First-principles data

| Formula | Space group | Case | Method | Remark | Result | experiment |
|---|---|---|---|---|---|---|
| trigonal CoCu$_{5}$Sn$_{6}$ | P-3m1 | - | DFT (PBEsol) | - | bulk modulus 107 GPa | - |
| rhombohedral zinc chloride | R-3m | - | optB88-vdW | - | computed band gap 4.2 eV | - |
| hexagonal Al$_{3}$C$_{4}$Ta$_{2}$ | P6$_{3}$/mmc | - | PET-OMAD-S (machine-learned potential) | - | volume 11 Å³/atom | - |
| Ba2MnCrO6 | P4/mmm | - | LDA+U | not the ground state | net moment 0.5 μB/atom | - |
| tetragonal YOCl | P4/nmm | - | HSE06@PBE | - | computed band gap 6.6 eV | - |
| orthorhombic NiSiTi | - | - | r2SCAN meta-GGA | - | volume 13 Å³/atom | volume = 13.19 Å³/atom (diffraction) |
| monoclinic Cd$_{5}$Mg$_{3}$O$_{8}$ | Pm | - | HSE06@PBE | - | computed smallest direct gap 1.933 eV | - |
| Ge2S3Se | - | sheet | HSE06@PBE | - | computed smallest direct gap 1.041 eV | - |
| fcc aluminum | - | -3.6% biaxial strain in the (110) plane | MEAM (force field) | - | volume 16 Å³/atom | unstrained Al (Fm-3m): volume = 16.41 Å³/atom (diffraction) |
| orthorhombic FeSeTe | Pmn2$_{1}$ | - | AM05 | doubtful: the gap is so narrow that the bands may be inverted | hole mass (harmonic mean over directions) 0.519 m_e | - |
| Gd2Ti6Fe8Ge3 | R-3m | - | PBE+U | - | computed gap between filled and empty bands at the mesh's k-points, which can be wider than the band gap (0 if under 0.1 eV) 0.00 eV | - |
| trigonal Cd$_{2}$SSe | P3m1 | +2.25% biaxial strain in the (0001) plane, other dimensions held | HSE06@PBE | - | computed band gap 1.5 eV | - |
| orthorhombic BST50 | Amm2 | - | r2SCAN meta-GGA | - | volume 12 Å³/atom | - |
| Rb2SBr3I3 | R3m | +4.5% shear strain between [0001] and [1-100] | PBE0@PBE | - | computed band gap 2.1 eV | - |
| BiVO4 | P4/nbm | +2% biaxial strain in the (001) plane | DFT (PBEsol) | - | lattice constant a 5.698 Å; lattice constant c 4.703 Å; density 7.047 g/cm³; mean distance to the nearest neighbour 1.854 Å; shortest distance from O to its first shell of neighbours 1.731 Å; longest distance from O to its first shell of neighbours 1.731 Å | unstrained BiVO4 (pucherite, Pbcn): density = 6.57 g/cm³ |
| tetragonal Al$_{3}$AsP$_{2}$ | I-4m2 | on the lattice of Ga3P2As | GFN1-xTB (tight binding) | - | shear modulus (Hill average) 31.24 GPa; Young's modulus (Hill average) 77.42 GPa; elastic constant C11 96.78 GPa; elastic constant C12 17.31 GPa; elastic constant C13 34.48 GPa; elastic constant C33 79.06 GPa | - |